Calculated properties

Calculations on AgHg₂GaS₄ (I-42m) with HSE yield a computed energy band gap of 1.19 eV.

With B1WC, we obtain for Ba3V2O8 (R-3m) a computed energy band gap of 5.25 eV. Experiment gives Ba3V2O8 (R-3m) an optical gap of 3.57 eV (powder, diffuse reflectance edge).

Calculations on Pb₂ZnSn₃Se₆ (C2/m) with r2SCAN0 yield a computed energy band gap of 1.42 eV.

With vdW-DF-C09, we obtain for TlPS₂Se₂ (C2) a computed energy band gap of 0.85 eV.

With HSE06+D3(BJ), we obtain for 2H-tungsten disulfide (-4.5% uniaxial strain along [1-100]) a computed energy band gap of 1.63 eV. Experimentally, unstrained WS2 (P63/mmc) has a band gap of 1.35 eV (indirect, bulk).

With HSE06+D3(BJ), we obtain for SbI₃Br₂Cl₆ (P-1) (at 3 GPa) a computed energy band gap of 2.01 eV.

Calculations on SrPb₄Se₄S (Immm) with evGW0@PBEsol yield a computed energy band gap of 1.27 eV.

With GGA-PBEsol, we obtain for CaSn₂ (P-3m1) (+4.5% uniaxial strain along [11-20]) a computed energy band gap of 0.00 eV.

Calculations on tetragonal silver gallium sulfide with HSE yield a computed energy band gap of 2.25 eV. In the lab, it shows a band gap of 2.7 eV (300 K, thermal gap).

With PBEsol+DMFT, we obtain for MnPb₂ (I4/mcm) (remark: not the ground state) a computed energy band gap of 0.00 eV.

With GGA-PBEsol, we obtain for InAl2P2Sb (P3m1) (+3.6% biaxial strain in the (0001) plane) a computed energy band gap of 0.00 eV.

With GW (G0W0@PBEsol), we obtain for TiAs₂O₆F₂ (P-3) a computed energy band gap of 5.43 eV.

Calculations on Cu₄Zn₂Sn₂Se₇S (P1) (at 4.5 GPa) with HSEsol yield a computed energy band gap of 0.81 eV.

With rSCAN, we obtain for TiRu2P2 (I4/mmm) (on the lattice of ScRu2P2) a computed energy band gap of 0.00 eV.

Calculations on Cu₅Al₃ (Cmmm) (on the lattice of Ag5Al3) with HSE yield a computed energy band gap of 0.00 eV.

With HSE, we obtain for MgHg₃SeTe₃ (R3m) (on the lattice of CdHg3SeTe3) a computed energy band gap of 0.66 eV.

With HSE, we obtain for BaSrMo₂O₈ (Pm) a computed energy band gap of 5.65 eV. As measured, BaSrMo2O8 (alloy, I41/a) has a band gap of 4.71 eV (nanostructure, UV-visible absorption).

Calculations on Ca₂MgSe₃ (P-3m1) with GLLB-SC yield a computed energy band gap of 4.24 eV.

Calculations on cupric oxide (CuO) (P4₂/mmc) with HSE yield a computed energy band gap of 0.00 eV.

Calculations on ScAuS₂ (P3m1) with AM05 yield a computed energy band gap of 1.14 eV.

With HSE, we obtain for Ba4O3 (P-43m) (+2.4% biaxial strain in the (111) plane) a computed energy band gap of 0.42 eV.

With HSE, we obtain for Hf₂CSb (P6₃/mmc) a computed energy band gap of 0.00 eV.

Calculations on CdTiTa (P4/nmm) with r²SCAN yield a computed energy band gap of 0.00 eV.

Calculations on Zr₂Ni₂Sn (Cmmm) with rev-vdW-DF2 yield a computed energy band gap of 0.00 eV.

With DD-PBE0, we obtain for BaSrZnAsSb (Pm) a computed energy band gap of 0.90 eV.

Calculations on LaAu2Zn3 (P6/mmm) with HSE yield a computed energy band gap of 0.00 eV.

With GW (G0W0@HSE06), we obtain for cubic zinc sulfide (+2% biaxial strain in the (110) plane) a computed energy band gap of 3.64 eV. As measured, unstrained ZnS (zincblende, F-43m) has a band gap of 3.8 eV (direct).

Calculations on La₂Fe₂O₃S₂ (I4/mmm) with r²SCAN yield a computed energy band gap of 0.00 eV.

With HSE, we obtain for BeAg₂SiS₄ (I-4) (on the lattice of BeAg2GeS4) a computed energy band gap of 3.27 eV.

With HSE03, we obtain for ZrTa2Rh9 (P-3m1) (+1% uniaxial strain along [11-20]) a computed energy band gap of 0.00 eV.

With TASK, we obtain for BeZnS₂ (P3m1) (-1% uniaxial strain along [1-100]) a computed energy band gap of 4.33 eV.

Calculations on HfReSn₂S₈ (C2/m) with DFT-LDA yield a computed energy band gap of 0.00 eV.